Calculations on ordered Al0.75Ga0.25P (P-43m) with PBE0 yield a calculated E_gap of 2.97 eV.
Calculations on ordered Mg0.25Zn0.75O (Amm2) with GW (G0W0@PBE) yield a calculated E_gap of 2.80 eV. Experimentally, Mg0.25Zn0.75O (alloy, P63mc) has a band gap of 3.83 eV (film, optical absorption).
Calculations on the (110) surface plane of cubic indium nitride (film 3.6 angstroms in thickness) with RPBE yield a calculated E_gap of 1.17 eV. Experimentally, bulk InN (zincblende, F-43m) has a band gap of 0.61 eV (direct).
Calculations on BiScO3 (R3c) with r2SCANh yield a calculated E_gap of 4.19 eV.
Calculations on the (110) surface plane of ordered InP0.5As0.5 (I-42d) (film 4.2 angstroms in thickness) with HSE06@PBE yield a calculated E_gap of 2.23 eV.
Calculations on ordered Cd0.8Zn0.2Se (Cm) with DFT-PBE yield a calculated E_gap of 0.69 eV.
With DFT-PBEsol, we obtain for the (010) surface of Sc2TiSiO7 (Cm) (8.7 Å film) a calculated E_gap of 3.91 eV.
Calculations on M'-yttrium tantalate with HSE06@PBE yield a calculated E_gap of 5.93 eV. Experiment gives YTaO4 (P2/c) a band gap of 5.1 eV (powder, absorption edge and luminescence excitation).